Compound; Space group; System; Method; Remark; Result; lab value
orthorhombic CoHo₃O₆; #36; -; DFT-HSE06; 4f levels left out; calculated band gap 3.27 eV; -
Heusler Co2MnSb; Fm-3m; double counting: fixed, kelvin: 600; r²SCAN+DMFT at 600 K with a fixed double counting, paramagnetic; -; "paramagnetic DMFT band gap 0.0 eV; max. long-lived local moment mz (DMFT, PM phase) 3.55 μB; largest single-axis instantaneous local moment from dynamical mean-field theory 3.70 μB"; -
rhombohedral Ag₃Te₃Y; #148; -; r²SCAN+rVV10; -; "ρ 6.97 g/cm³; energy relative to competing phases 11 meV per atom; cohesion energy 3.69 eV atom⁻¹"; -
tetragonal InS₆Sc₃; #141; -; DFT-HSE06; -; magnetization M 0.00 μ_B/atom; -
orthorhombic C₃Cr₂V₂; #63; -; DFT-r2SCAN; -; "shear elastic modulus 156 GPa; Young's modulus of elasticity 383 GPa"; -
Ruddlesden–Popper O₇Sr₃Ti₂; #139; -; DFT-r2SCAN; -; calculated band gap 2.35 eV; band gap 3.14 eV (powder, UV-visible diffuse reflectance)
trigonal AlN₂₇Sc₁₈Y₈; #156; (101̄1) surface plane; DFT-r2SCAN; -; surface formation energy 1.65 J m⁻²; -
AlTa2O6; P42/mnm; -; DFT-PBEsol; -; "ρ 8.38 g/cm³; energy relative to competing phases 32 meV per atom"; -
kappa-phase GeHf₉Mo₄; -; -; DFT-r2SCAN; -; "shear elastic modulus 64 GPa; Young's modulus of elasticity 167 GPa"; -
cubic MoRe₂Ti; #225; (110) surface plane; r²SCAN+rVV10; -; E_vac − EF 4.85 eV; -
rocksalt CTi; -; isolated S impurity; DFT (LDA); -; "E_sol(S_C) -1.55 eV; C-site substitutional solution enthalpy of S at solute saturation 1.38 eV; ΔV per S-for-C substitution 8.8 Å³"; -
Y2Sc2Tl2O; I4/mmm; -; r²SCAN+rVV10; -; V/N 22.0 Å3/atom; -